Ba2SiO4 (barium orthosilicate) [I4/mmm, tetragonal]
functional: rigid-ion Morse (force field)
V/N: 14 Å³ per atom
experiment: Ba2SiO4 (Pnma): volume = 15.84 Å³/atom (diffraction)

SnGaInCdAs4 [I-4, tetragonal]
functional: vdW-DF3-opt2
V/N: 27 Å³ per atom

NiIrBa2O6 [Fm-3m, cubic]
functional: PBEsol
V/N: 13 Å³ per atom

HgSnS2 [P-3m1, trigonal]
functional: AM05
V/N: 28 Å³ per atom